Formula & Symmetry & System & Method & Remark & Atomic volume [A^3/atom] & experiment \\
\hline
AlTaO4 & P-4m2 & at 3 GPa & RPBE & - & 10.1 & AlTaO4 (C2/m) at ambient pressure: volume 11.73 Å³/atom (diffraction) \\
LuS₂ & P4/nmm, #129 & - & SevenNet-l3i5 (machine-learned potential) & - & 18.7 & - \\
ordered CdSe₀.₅Te₀.₅ & P4̄m2, #115 & - & DFT (PBEsol) & - & 31.1 & - \\
WC-type NbN & P-6m2 & +1% uniaxial strain along [0001] & r2SCAN meta-GGA & - & 10.9 & unstrained NbN (P-6m2): volume 10.44 Å³/atom (diffraction) \\
Ni2GeSi & Pmn21 & -1% biaxial strain in the (010) plane & DFT (PBE) & - & 12.9 & - \\
In₆P₅As & Cm, #8 & - & DFT (PBEsol) & - & 25.7 & - \\
Bi₃SbTe₆ & R3m, #160 & (0001) biaxial strain, ε = -1.6% & GFN1-xTB (tight binding) & - & 29.8 & - \\
TiO₂ & P3₁21, #152 & - & DFT (PBEsol) & - & 19.7 & TiO2 (P42/mnm): volume 10.41 Å³/atom (diffraction) \\
Ge₅C₇ & Cm, #8 & at 2 gigapascals & DFT (PBEsol) & - & 12.0 & - \\
K₃SbTe₄ & R3c, #161 & uniaxial [112̄0] strain of -1.6% & MACE-MPA-0 (machine-learned potential) & doubtful & 41.6 & - \\
Fe₈NbHf₃ & P3m1, #156 & ferromagnetic & DFT (PBE) & - & 14.0 & - \\
Cd₂MgS₂Se & P3m1, #156 & - & MS2 & - & 25.5 & - \\
ordered W₀.₂₅Mo₀.₇₅Se₂ & P6̄m2, #187 & uniaxial [11̄00] strain of +1% & rev-vdW-DF2 & - & 21.0 & - \\
SnPdRhRe & F4̄3m, #216 & at 15 gigapascals & DFT (PBEsol) & - & 14.8 & - \\
Ni₂Pd₃PtSi₃ & Amm2, #38 & uniaxial [001] strain of +2% & PET-OMAD-S (machine-learned potential) & - & 13.0 & - \\
Hf4ZrN5 & Immm & +0.5% biaxial strain in the (001) plane & PET-OMAD-S (machine-learned potential) & - & 11.5 & - \\
GeSi5N8 & R-3m & at 3 GPa & PET-OMAD-S (machine-learned potential) & - & 8.5 & - \\
Zn₂Hg₂S₃Se & P3m1, #156 & (112̄0) biaxial strain, ε = +2.4% & DFT (PBE) & - & 24.9 & - \\
CuAlAsCl & R3m & - & PBE+D3(BJ) & - & 17.3 & - \\
Ca2MoWO8 & I-4 & - & PET-MAD-S 1.6 (machine-learned potential) & - & 13.0 & - \\
rock salt CdTe & Fm3̄m, #225 & - & rVV10 & - & 29.2 & CdTe (F-43m): volume 34.01 Å³/atom (diffraction) \\
cubic perovskite CdKF₃ & - & - & WC & - & 17.0 & CdKF3 (Pnma): volume 16.13 Å³/atom (diffraction) \\
ordered AlP₀.₇₅As₀.₂₅ & R3m, #160 & - & GFN1-xTB (tight binding) & - & 21.5 & - \\
CaNa₄CS & P6̄m2, #187 & - & DFT (PBEsol) & - & 21.5 & - \\